DFT results

DFT-r2SCAN predicts that trigonal Al3In3P2Sb4 (space group P3m1, #156) has a density of 4.641 g/cm³, a mean distance to the nearest neighbour of 2.574 Å, a lattice constant a of 4.351 Å, a lattice constant c of 21.27 Å and a mean distance from the P site to its 4 nearest neighbours of 2.563 Å. DFT-r2SCAN gives tetragonal lutetium scandium aluminum nitride LuSc2AlN4 (space group I-4m2, #119) a density of 6.372 g/cm³, a mean distance to the nearest neighbour of 2.171 Å, a lattice constant a of 4.520 Å, a lattice constant c of 8.876 Å and a mean distance from the Lu site to its 6 nearest neighbours of 2.263 Å. DFT-r2SCAN predicts that orthorhombic indium antimonide InSb (space group Immm, #71) has a density of 7.144 g/cm³, a mean distance to the nearest neighbour of 3.043 Å, a lattice constant a of 3.236 Å, a lattice constant b of 5.585 Å, a lattice constant c of 6.086 Å and a shortest distance from In to another atom of 3.043 Å. As measured, it has a = 3.18 Å (synchrotron X-ray diffraction, on the paper's own axes). As measured, InSb (zinc blende, F-43m) has a density of 5.789 g/cm³. DFT-PBEsol gives trigonal magnesium zinc oxide MgZn2O3 (space group P-3m1, #164) a density of 5.859 g/cm³ and a mean distance to the nearest neighbour of 2.118 Å. DFT-PBE predicts that Sn2CGe (space group Cm) has a density of 5.949 g/cm³, a mean distance to the nearest neighbour of 2.370 Å, a lattice constant a of 13.05 Å, a lattice constant b of 3.952 Å, a lattice constant c of 11.47 Å and a β of the conventional cell of 114.2 °. PBE+D3(BJ) gives rhombohedral BiSbSe3 (space group R3m, #160) a density of 6.953 g/cm³, a mean distance to the nearest neighbour of 2.862 Å, a lattice constant a of 4.081 Å, a lattice constant c of 28.20 Å and a mean distance from the Se site to its first shell of neighbours of 2.926 Å. DFT-PBE predicts that cubic ordered Mg0.75Cd0.25Se (space group P-43m, #215) has a density of 3.772 g/cm³, a mean distance to the nearest neighbour of 2.607 Å, a lattice constant a of 6.043 Å and a mean distance from the Se site to its 4 nearest neighbours of 2.617 Å. DFT-PBEsol gives trigonal ordered In0.5Al0.5Sb (space group P3m1, #156) a density of 5.030 g/cm³, a mean distance to the nearest neighbour of 2.718 Å, a lattice constant a of 4.480 Å, a lattice constant c of 21.95 Å and a mean distance from the In site to its 4 nearest neighbours of 2.788 Å. DFT-PBE predicts that hexagonal calcium lithium arsenide CaLiAs (space group P-62m, #189) has a density of 3.203 g/cm³, a mean distance to the nearest neighbour of 2.839 Å, a lattice constant a of 7.167 Å, a lattice constant c of 4.263 Å and a mean distance from the Li site to its 12 nearest neighbours of 3.077 Å. PBE+D3(BJ) predicts that hexagonal ordered VS1.5Se0.5 (space group P-6m2, #187) (P-6m2 order with 15% unlike pairs) has a density of 4.506 g/cm³, a mean distance to the nearest neighbour of 2.373 Å, a lattice constant a of 3.173 Å and a lattice constant c of 23.41 Å. rev-vdW-DF2 predicts that hexagonal B2NSb (space group P-6m2, #187) has a density of 4.196 g/cm³, a mean distance to the nearest neighbour of 1.933 Å, a lattice constant a of 3.348 Å and a mean distance from the Sb site to its 3 nearest neighbours of 1.933 Å. DFT-PBEsol predicts that alarsite (AlAsO4) has a density of 3.327 g/cm³, a mean distance to the nearest neighbour of 1.715 Å, a lattice constant a of 5.032 Å, a lattice constant c of 11.33 Å and a mean distance from the Al site to its 4 nearest neighbours of 1.762 Å. In experiments on it, the density is 3.25 g/cm³ (trigonal, 298 K) and a = 5.022, c = 11.215 Å (173 K, diffraction).